First-principles data

At the AM05 level, PtCo2Al in No. 119 shows a V/N of 12.2 Å³ per atom. When LiNbO3 (R3c) at ambient pressure is measured, the volume is 10.62 Å³/atom (293 K, diffraction). According to revPBE0, ferroelectric LiNbO3 (at 12 GPa) has a V/N of 9.8 Å³ per atom. In experiments on SrSnO3 (Pnma), the volume is 13.07 Å³/atom (diffraction). At the DFT (PBEsol) level, SrSnO3 in No. 63 shows a V/N of 13.2 Å³ per atom. According to DFT (PBEsol), InAlSe3 in No. 9 has a V/N of 26.5 Å³ per atom. According to DFT (PBEsol), In2Ga2PSb3 in No. 156 has a V/N of 29.2 Å³ per atom. According to DFT (PBEsol), Mn2FeRu in Pmm2 (at 4 GPa) has a V/N of 10.9 Å³ per atom. According to OFR2, Ti2NbPt in Fm-3m has a V/N of 15.6 Å³ per atom. At the r2SCAN+rVV10 level, RhCu2 in No. 139 shows a V/N of 12.2 Å³ per atom.